Computed values

* aluminum monoxycarbide (Al2CO) in I-42d: MACE-MPA-0 (machine-learned potential) volume 11 Å³/atom
* K2BaTa2O7 in I4/mmm: PBEsol (remark: without LO-TO splitting) highest zone-center phonon 801 cm-1
* Pb3Hg2Se3Te2 in Cm, at the lattice parameters of Cd3Hg2Se3Te2: LDA theoretical smallest direct gap 0.818 eV
* Al5As2Sb3 in I-4m2, -2% biaxial strain in the (001) plane: PBEsol lowest optical phonon at the zone centre (negative if imaginary) 50.19 cm⁻¹, mean lattice thermal conductivity at 300 K 24.72 W/(m K), lattice thermal conductivity across the c axis at 300 K 27.75 W/(m K), mean lattice thermal conductivity at 300 K with a single isotope of each element 25.05 W/(m K)
* Al2B2NAs3 in Cm: MACE-MPA-0 (machine-learned potential) formation energy -0.1 eV/atom
* Li4BaP2 in R-3m: r2SCANh theoretical smallest direct gap 2.254 eV
* Zn4SeSPo2 in I-4, +1% uniaxial strain along [110]: HSE06 theoretical band gap 1.2 eV
* YPtNi in Imma: LDA volume 16 Å³/atom
* titanium(IV) nitride (Ti3N4) in R-3m: PET-OMat-S (machine-learned potential) bulk modulus 214 GPa [measured: Ti3N4 (I-43d): bulk modulus 290 GPa (X-ray P-V equation of state in a diamond anvil cell)]
* ReNi2 in Cmcm: PBEsol theoretical band gap 0.0 eV
* tricalcium aluminate (Ca3Al2O6) in I4/mmm, at a pressure of 6 GPa: HSE06 lattice constant a 3.612 Å, lattice constant c 18.64 Å, density 3.691 g/cm³, mean distance to the nearest neighbour 1.936 Å [measured: Ca3Al2O6 (phase not stated) at ambient pressure: density 3.038 g/cm³ (298 K, cubic)]
* YMg5 in P6/mmm: r2SCAN density of states within about 0.2 eV of the Fermi level 0.520 states/eV per atom, Drude plasma energy (mean over directions) 4.543 eV, Drude plasma energy (in the basal plane) 4.222 eV, Drude plasma energy (along c) 5.124 eV, resistivity times mean free path, ρλ (mean over directions) 15.41 10⁻¹⁶ Ω m², resistivity times mean free path, ρλ (in the basal plane) 17.31 10⁻¹⁶ Ω m²
* Zn3Al in Pm-3m: r2SCAN resistivity from phonons at 300 K (in the basal plane) 4.409 μΩ cm, resistivity from phonons at 300 K (along c) 4.461 μΩ cm, electron-phonon coupling constant λ 0.505, electrons' mean free path at 300 K 14.06 nm
* ordered ScInSe2.5S0.5 in Cm: HSE06+D3(BJ) electron effective mass 0.21 m_e
* ordered CaZn1.5Cd0.5Se2Te in P1: PBEsol bulk modulus 42 GPa
* YScV2O8 in I-4, (001) in-plane biaxial strain of +1.5%: r2SCAN lowest optical phonon at the zone centre (negative if imaginary) 157.7 cm⁻¹, mean electronic relative permittivity 5.057, long-wavelength refractive index (mean over directions) 2.249, birefringence (extraordinary less ordinary index) -0.125
* BeHg4S5 in I-4: HSE06 lowest optical phonon at the zone centre (negative if imaginary) 32.91 cm⁻¹
* Ti2Nb2SeS in Imma, +1.12% shear strain between [010] and [001]: HSE12s theoretical band gap 0.0 eV
* ordered Mg0.5Cd0.25Hg0.25S0.5Se0.5 in Pmm2, (010) in-plane biaxial strain of +1.5%: PET-MAD-S 1.6 (machine-learned potential) energy relative to the unstrained cell 3.024 meV/atom, mean in-plane stress, positive in tension 1.260 GPa
* ordered Hf0.5Zr0.5C in P4/mmm: PBEsol lattice constant a 3.280 Å, lattice constant c 4.637 Å, density 9.777 g/cm³, mean distance to the nearest neighbour 2.319 Å
* Tl2SnZn2Te4 in C2/m: PET-OMAD-S (machine-learned potential) volume 30 Å³/atom
* LaMo2Si2C in P4/mmm: PBEsol formation energy -0.5 eV/atom
* tetrataenite (NiFe), [001], [100] shear strain component = +3.6%: TPSS density of states within about 0.2 eV of the Fermi level 0.606 states/eV per atom, mean Fermi velocity 4.750 10⁵ m/s, spin polarisation near the Fermi level -43.70 %, largest spin moment on one atom 2.634 μB, energy relative to the unstrained cell 6.325 meV/atom, shear stress 5.064 GPa [measured: unstrained NiFe (alloy, Fm-3m): ordered moment 2.6 μB (for Fe, neutron diffuse scattering)]
* Nb5Ni in Cmmm, +1% biaxial strain in the (001) plane: PBEsol (remark: without LO-TO splitting) highest zone-center phonon 252 cm-1
* SrOBr in C2/m: mBEEF (remark: doubtful: it includes the strain energy of another functional's geometry) formation energy -2.3 eV/atom
* CuZrSn in P63mc: TM (remark: doubtful: it includes the strain energy of another functional's geometry) formation energy -0.5 eV/atom
* TaVMoRu in P4mm, (100) in-plane biaxial strain of +0.5%: PBEsol (remark: without LO-TO splitting) highest zone-center phonon 302 cm-1
* Al5P3BiSb in R3m: PBEsol density of states within about 0.2 eV of the Fermi level 0.092 states/eV per atom
* Mg2NiCu in P4/mmm: r2SCAN volume 14 Å³/atom
* AgAlTeSe in Pm: r2SCAN+rVV10 (remark: doubtful: it includes the strain energy of another functional's geometry) energy of mixing from AgAlTe2 and AgAlSe2 in the Pmn21 structure 17.03 meV/atom
* Ta3W2 in I4/mmm: LDA+SOC theoretical band gap 0.0 eV
* YGaN2 in P3m1, at the lattice parameters of YAlN2: SCAN theoretical smallest direct gap 1.787 eV